DFT results

r2SCAN+DMFT at 600 K with a fixed double counting, paramagnetic, with an assumed rate for phonons run on trigonal Fe3CoSi4 (P3), double counting: fixed, bands: r2scan, kelvin: 600 finished: paramagnet's resistivity at 600 K by DMFT = 445 μΩ cm
PBEsol run on hexagonal Ti4SiC3 (P63/mmc) finished: net magnetic moment = 0.00 μB per atom
r2SCAN, at 0 K, by one route run on K3Bi3Ti4V2O18 (Pm) finished: spontaneous polarisation = 125.4 μC/cm²
HSE06 run on monoclinic Lu2Sn4O7 (P21) finished: theoretical least direct gap = 2.62 eV, theoretical band gap with spin-orbit coupling = 2.58 eV
r2SCAN+rVV10 run on tetragonal La3Al2O7 (I4/mmm) finished: contrast of the reflectance between polarisations at 633 nm = 9 points
r²SCAN run on orthorhombic HoScPd (Pnma) finished: shear modulus = 22 GPa, Young's modulus = 59 GPa
r2SCAN+rVV10 run on cubic ordered ZnTe0.25Se0.75 (P-43m) finished: lattice thermal conductivity along a at 300 K by the Boltzmann equation in r2SCAN = 13.91 W/(m K), lattice thermal conductivity along b at 300 K by the Boltzmann equation in r2SCAN = 13.91 W/(m K), lattice thermal conductivity along c at 300 K by the Boltzmann equation in r2SCAN = 13.91 W/(m K), free path beyond which half of the heat is carried at 300 K by the Boltzmann equation in r2SCAN = 171.1 nm, mean lattice thermal conductivity with one isotope of each element at 300 K by the Boltzmann equation in r2SCAN = 14.47 W/(m K), share of the heat-carrying phonons' scattering that is by four-phonon collisions at 300 K by the Boltzmann equation in r2SCAN = 16.8 %
r2SCAN with the gap of HSE06, with independent particles run on orthorhombic Ga2Al4S9 (Cmc21) finished: film's extinction coefficient k at 193 nm = 0.99, film's refractive index n at 193 nm = 2.62
HSE06 run on monoclinic ordered Sn0.5Si0.5Te (Cm) finished: theoretical band gap = 0.44 eV
HSE06 run on rhombohedral ordered Ga0.5Al0.5GeSi2Te (R3m) finished: complexity factor of the electrons in HSE06 = 10.7, electron mass in HSE06, in the lightest direction = 0.27 mₑ, electron mass in HSE06, in the heaviest direction = 1.72 mₑ, least vertical distance from the electrons' band to the next, near its edge, in HSE06 = 0.09 eV, assured complexity factor of the electrons in HSE06 = 10.7, assured density-of-states mass of the electrons in HSE06 = 1.83 mₑ
isotropic Eliashberg theory in r2SCAN run on Ti4GaN2 (Cmcm) finished: superconducting temperature by isotropic Eliashberg theory = 0.0 K
r²SCAN run on rhombohedral Mg4Al3O (R-3m) finished: formation energy = -0.65 eV per atom
r2SCAN, for the best-conducting or the mean polarisation run on ScHf3N (Pmn21) (remark: above a zero of ε1 at 0.28 eV that is too damped to count) finished: energy of the lowest plasmon for the best-conducting or the mean polarisation = 15.92 eV
vdW-DF-cx run on trigonal bismuth monosulfide (P-3m1) finished: volume = 26.8 Å³ per atom
r²SCAN run on Zr4MoGe3 (P-31m), (2-1-12) surface finished: work function = 3.75 eV
Meep, on r2SCAN run on hexagonal Re5Os8Cu (P-6m2) finished: wire-grid extinction ratio at 365 nm = 45.3 dB, wire-grid transmittance at 365 nm = 63 %
HSE06+D3 run on orthorhombic LuIrSe2S (Pnma) finished: theoretical least direct gap = 1.86 eV, density = 9.97 g/cm³
HSE06 run on tetragonal CuHg2GaSe4 (I-42m) finished: net magnetic moment = 0.00 μB per atom
r2SCAN+rVV10 run on Mn5Si3-type Y5Si3 finished: width of the hyperbolic range of photon energy = 0.00 eV, chroma C* = 3, lightness L* = 73, redness a* = 3, yellowness b* = -2, least plasma energy over polarisations = 1.74 eV
r²SCAN run on cubic ScZr3 (Pm-3m) finished: density = 5.65 g/cm³, energy above competing phases = 80 meV/atom, cohesive energy = 5.21 eV/atom, states at Fermi level = 1.51 per eV per atom
r²SCAN run on rhombohedral ordered Ba0.25Sr0.75O (R-3), temperature: 300 finished: share of the heat-carrying phonons' scattering that is by four-phonon collisions at 300 K by the Boltzmann equation in r2SCAN = 7.5 %, free path beyond which half of the heat is carried at 300 K by the Boltzmann equation in r2SCAN = 70.0 nm
HSE06 run on SrFe2O4 (P21/c) finished: theoretical least direct gap = 4.38 eV, theoretical band gap with spin-orbit coupling = 4.32 eV
r2SCANh run on monoclinic Tl2BaO4 (P21/m) finished: volume = 17.0 Å³ per atom
r²SCAN run on rhombohedral ScTi2B4C (R-3m), spin-orbit: if heavy finished: phonon-limited resistivity at 300 K along the best direction in r2SCAN, with any correction for spin-orbit coupling = 9.05 μΩ cm, ratio of the highest to the lowest resistivity by direction in r2SCAN, with any correction for spin-orbit coupling = 1.28, phonon-limited resistivity at 77 K by Ziman's formula in r2SCAN, with any correction for spin-orbit coupling = 0.23 μΩ cm, rise of the phonon-limited resistivity with temperature at 300 K in r2SCAN, with any correction for spin-orbit coupling = 0.562 % per K, Drude lifetime of the electrons at 300 K in r2SCAN, with any correction for spin-orbit coupling = 27.2 fs, plasma energy in r2SCAN, with any correction for spin-orbit coupling = 4.29 eV
HSE06 run on CuZn2Au3Si2Te8 (P-4) finished: theoretical band gap = 0.91 eV
r²SCAN run on monoclinic TiMn3B4 (Pm) finished: bulk modulus = 173 GPa
r2SCAN with the coupling to phonons run on tetragonal ZrNb2N (P4/nmm) finished: Sommerfeld coefficient γ in r2SCAN = 15.54 mJ/(mol K²)
HSE06 run on monoclinic Sr2La3Nb3O14 (C2) finished: volume = 14.5 Å³ per atom
r2SCAN+rVV10 run on Mg3W3Si4O10S6F2 (Cm) finished: volume = 13.9 Å³ per atom
r²SCAN run on monoclinic silica (C2/c) finished: bulk modulus = 143 GPa [observed: SiO2 (rutile type, P42/mnm): bulk modulus 306 GPa (single crystal, Brillouin scattering)]
r2SCAN+U run on monoclinic Cs2CuVO5 (P21/m) finished: bulk modulus = 26 GPa
r2SCAN with independent particles and HSE06's gap, at 589 nm run on monoclinic mercurous molybdate (P21/c) finished: birefringence at 589 nm, if that lies below the direct gap = 0.274, refractive index at 589 nm, if that lies below the direct gap = 2.22